We ran DFT-r2SCAN on ReNiSn (P4̄2m) and found that its cell volume per atom is 17 Å³ per atom.
When GaS2 (P-1) is calculated with rev-vdW-DF2, the cell volume per atom is 22 Å³ per atom.
We ran SevenNet-l3i5 (machine-learned potential) on BaPrAlO₄ (I4mm) (remark: doubtful: it relaxed to a cell whose proportions differ from the given one's by over 8%) and found that its cell volume per atom is 14 Å³ per atom.
When C18H24N2O4 (P-1) at ambient pressure is measured, the volume is 9.02 Å³/atom (93 K, diffraction). When C₁₈H₂₄N₂O₄ (P1̄) (pressurized to 1 GPa) is calculated with PET-MAD-S 1.6+D3(BJ) (machine-learned potential), the cell volume per atom is 8 Å³ per atom.
Experiment gives unstrained NiAs (P63/mmc) a volume of 14.07 Å³/atom (diffraction). When niccolite (NiAs) ((0001) biaxial strain, ε = +2.25%) is calculated with DFT (LDA), the cell volume per atom is 14 Å³ per atom.
We ran DFT-HSE06 on Ta₅Mn₄Ni (P4/mmm) ((001) biaxial strain, ε = +2%) and found that its cell volume per atom is 15 Å³ per atom.
When Au2GaSn2 (Cmc21) (-1.2% uniaxial strain along [010]) is calculated with HSE12s, the cell volume per atom is 24 Å³ per atom.
We ran DFT-PBEsol on Pb₂BiTaO₆ (C2/m) and found that its cell volume per atom is 15 Å³ per atom.